When xenon fluoride nitrate (space group P2$_1$/c) is calculated with r2SCAN+rVV10, the volume is 15.7 Å³/atom. When Y$_4$InSi (space group P2$_1$/m) is calculated with r2SCAN meta-GGA, the volume is 27.4 Å³/atom. We ran r2SCAN meta-GGA on LaY (space group R3m) and found that its volume is 35.7 Å³/atom. When Ti$_4$Ta$_2$Nb (space group P-1) is calculated with r2SCAN meta-GGA, the volume is 17.6 Å³/atom. When Rb2NpSi3O9 (space group P63/m) is calculated with r2SCAN meta-GGA, the volume is 15.8 Å³/atom. When ZrRhPdGa (space group F-43m) is calculated with r2SCAN meta-GGA, the volume is 16.0 Å³/atom. When Sc$_3$In$_3$TiSe$_8$ (space group R-3m) is calculated with r2SCAN+rVV10, the volume is 25.3 Å³/atom. When Cs$_2$SrZn$_2$Se$_4$ (space group C2/m) is calculated with r2SCAN+rVV10, the volume is 30.6 Å³/atom. We ran r2SCAN+rVV10 on C$_6$H$_{18}$O$_8$P$_2$Zn (space group C2/c) and found that its volume is 9.1 Å³/atom. When C6H18O8P2Zn (C2/c) is measured, the volume is 9.61 Å³/atom (120 K, diffraction). We ran r2SCAN meta-GGA on ordered Mn$_2$Ga$_{0.5}$Al$_{0.5}$ (space group P-1) and found that its volume is 14.4 Å³/atom. When LuNpO$_3$ (space group Pnma) is calculated with r2SCAN+U, the volume is 14.3 Å³/atom. We ran r2SCAN meta-GGA on Nb$_2$PdSn (space group P2$_1$/m) and found that its volume is 18.2 Å³/atom. When EuUO$_3$ (space group Pnma) is calculated with r2SCAN+U, the volume is 15.9 Å³/atom. We ran r2SCAN meta-GGA on CsAlBP$_2$O$_8$(OH) (space group P2$_1$/c) and found that its volume is 12.4 Å³/atom. In experiments on it, the volume is 12.25 Å³/atom (295 K, diffraction). We ran r2SCAN meta-GGA on Sr5Ga9 (space group R-3m) and found that its volume is 23.9 Å³/atom. We ran r2SCAN+rVV10 on MnAs2S4 (space group C2/m) and found that its volume is 21.2 Å³/atom. When KBaAsS$_3$ (space group P2$_1$/c) is calculated with r2SCAN+rVV10, the volume is 27.9 Å³/atom. We ran r2SCAN meta-GGA on Ti3Zn (space group Pmmn) and found that its volume is 16.2 Å³/atom. We ran r2SCAN meta-GGA on NbFe$_4$Sn (space group F-43m) and found that its volume is 14.1 Å³/atom. When Na2ThPa2Te6 (space group C2/m) is calculated with r2SCAN+rVV10, the volume is 34.3 Å³/atom. We ran r2SCAN meta-GGA on ZnSc$_4$Se$_2$S (space group P2/m) and found that its volume is 19.7 Å³/atom. We ran r2SCAN meta-GGA on PuSeF (space group P2$_1$/m) and found that its volume is 24.4 Å³/atom. We ran r2SCAN+rVV10 on ZrGe$_2$F$_8$ (space group C2/m) and found that its volume is 15.1 Å³/atom. We ran r2SCAN meta-GGA on Ti$_6$RhPd (space group Cmmm) and found that its volume is 16.0 Å³/atom. When Bi$_2$CmTiNbO$_9$ (space group P2$_1$) is calculated with r2SCAN meta-GGA, the volume is 13.3 Å³/atom. We ran r2SCAN+rVV10 on CsKCuCl$_4$ (space group P2$_1$/m) and found that its volume is 28.7 Å³/atom. When Ba$_2$SrCo$_2$O$_6$ (space group R-3m) is calculated with r2SCAN+U, the volume is 18.0 Å³/atom. When Hf4NSe5 (space group C2/m) is calculated with r2SCAN meta-GGA, the volume is 20.6 Å³/atom. We ran r2SCAN meta-GGA on Cs2SrPuO4 (space group P2/m) and found that its volume is 20.0 Å³/atom. When Zr$_{10}$In$_3$Bi$_3$ (space group P-62m) is calculated with r2SCAN meta-GGA, the volume is 23.3 Å³/atom. We ran r2SCAN meta-GGA on Sr$_4$GaGe$_3$ (space group Pmm2) and found that its volume is 29.3 Å³/atom. We ran r2SCAN meta-GGA on TaW$_2$Mo$_5$ (space group I4/mmm) and found that its volume is 15.9 Å³/atom.